First-principles data

| compound | space group | system | theory | result | observed |
|---|---|---|---|---|---|
| CuAlSeS | Cc | - | HSE | theoretical least direct gap 2.68 eV; theoretical band gap with spin-orbit coupling 2.67 eV; density 4.14 g/cm³; energy above competing phases 6 meV/atom | - |
| ullmannite-type PdSbS(100) slab | - | - | r²SCAN | adsorption energy of C by r2SCAN 3.938 eV; adsorption energy of CH3 by r2SCAN 0.63 eV; adsorption energy of C less that of CH3 by r2SCAN 3.31 eV | - |
| La$_{2}$Pd$_{4}$Al$_{3}$(101) slab | #64 | - | GGA-PBEsol | work function 3.83 eV | - |
| Zr$_{5}$ZnSn$_{3}$(0001) slab | #193 | - | r²SCAN | work function 3.43 eV | - |
| Au$_{2}$TlBi$_{4}$ | #136 | - | r2SCAN+rVV10 | volume 28.6 Å³/atom | - |
| Tl$_{2}$HgSnSe$_{4}$ | #121 | - | HSE | theoretical least direct gap 1.14 eV; theoretical band gap with spin-orbit coupling 0.93 eV | band gap 1.26 eV |
| Ag$_{2}$Al$_{2}$SeS$_{3}$ | #5 | - | r2SCAN+rVV10, averaged at 300 K | mean hole mass 1.79 mₑ | - |
| Ti$_{8}$GeO$_{3}$(CO$_{3}$)$_{15}$ | #1 | - | r2SCANh | theoretical band gap 3.39 eV | - |
| ThCu2Ge2 | I4/mmm | - | r²SCAN | formation energy -0.52 eV/atom | - |
| M'-YTaO4 | P2/c | Co on Y's site | the study of a defect (r2SCAN, against HSE06's band edges) | defect's formation energy in mid-gap, under the growth that favours it 1.11 eV | - |
| MgZnSnO4 | P4322 | carriers: electrons | HSE06 with spin-orbit coupling where it matters, over all directions | electron effective mass 0.31 m_e | - |
| RbSn3As3 | Pnma | - | r2SCAN+rVV10 | volume 29.9 Å³/atom | - |
| Hf$_{3}$InN | #221 | - | r2SCAN+rVV10 | formation energy -0.84 eV/atom | - |
| CrTaO$_{4}$ | #109 | - | HSE | theoretical band gap 4.01 eV | CrTaO4 (alloy, P42/mnm): band gap 2.82 eV (UV-vis diffuse reflectance) |
| Zn$_{8}$ScGa$_{15}$O$_{32}$ | #166 | - | r2SCANh | density 6.11 g/cm³; energy above competing phases 8 meV/atom | - |
| Ba$_{2}$MnGe$_{2}$O$_{7}$(001) slab | #113 | - | the study of adsorption in HSE06+D4 (starting from r2SCAN's structures) | adsorption energy of CO by HSE06+D4 -0.36 eV; adsorption energy of H2O by HSE06+D4 -1.10 eV; adsorption energy of CO less that of H2O by HSE06+D4 0.74 eV | - |
| SrIBr | Pnma | (103) surface | r2SCAN+rVV10 | surface energy 0.30 J/m2 | - |
| Ca$_{2}$MgO$_{3}$ | #164 | start: r²SCAN | G0W0 from r2SCAN | least direct gap by G0W0 from r2SCAN 6.94 eV; excess of the least direct gap over the band gap by G0W0 from r2SCAN 0.00 eV | - |
| HfRuSi | #46 | - | r²SCAN | shear modulus 121 GPa; Young's modulus 305 GPa | - |
| Pd$_{12}$InBi$_{3}$ | #123 | - | r²SCAN | magnetic moment 0.00 μB/atom | - |
| Ba$_{16}$Ti$_{7}$SnSe$_{32}$ | #8 | spin-restricted | HSEsol | volume 30.6 Å³/atom | - |
| YCo$_{3}$B$_{2}$(11$\bar{2}$1) slab | #191 | spin-restricted | RPBE | surface energy 1.98 J/m2 | - |
| Ti3Co4Cu | R-3m | - | r²SCAN | elongation of the equilibrium shape 1; flatness of the equilibrium shape 1.02; mean surface energy of the equilibrium shape 2.46 J/m²; formation energy of a 5 nm particle -0.035 eV per atom; sphericity of the equilibrium shape 0.95 | - |
| In$_{4}$As$_{3}$S | #121 | - | r2SCAN+rVV10 | elongation of the equilibrium shape 1.15; flatness of the equilibrium shape 1; share of the equilibrium shape on its main form of face 35 %; mean surface energy of the equilibrium shape 0.45 J/m²; formation energy of a 5 nm particle -0.234 eV per atom; sphericity of the equilibrium shape 0.95 | - |
| Bi$_{6}$TeO$_{12}$ | #148 | - | HSE | complexity factor of the electrons in HSE06 7.3; electron mass in HSE06, in the lightest direction 0.58 mₑ; electron mass in HSE06, in the heaviest direction 1.71 mₑ; least vertical distance from the electrons' band to the next, near its edge, in HSE06 0.40 eV; assured complexity factor of the electrons in HSE06 7.3; assured density-of-states mass of the electrons in HSE06 3.89 mₑ | - |
| Er$_{3}$Rh$_{2}$In$_{3}$(21$\bar{3}$0) slab | #189 | - | r²SCAN | surface energy 1.24 J/m2 | - |
| Sr$_{2}$Ca$_{2}$Al$_{15}$ | #166 | - | r²SCAN | magnetic moment 0.00 μB/atom | - |
| hcp Tc | #194 | - | r2SCAN+rVV10 | formation energy 0.00 eV/atom | - |
| Ta$_{2}$Ru$_{3}$Cd | #123 | - | r²SCAN | theoretical band gap 0.00 eV | - |
| Ti$_{3}$NbGe$_{2}$C$_{2}$ | #156 | - | r²SCAN | shear modulus 103 GPa; Young's modulus 258 GPa | - |
| InGeTe | #166 | - | r2SCAN+rVV10 | magnetic moment 0.00 μB/atom | - |
| Zn2V3O8 | P63mc | - | r2SCAN+U | density 4.99 g/cm³; energy above competing phases 35 meV/atom | - |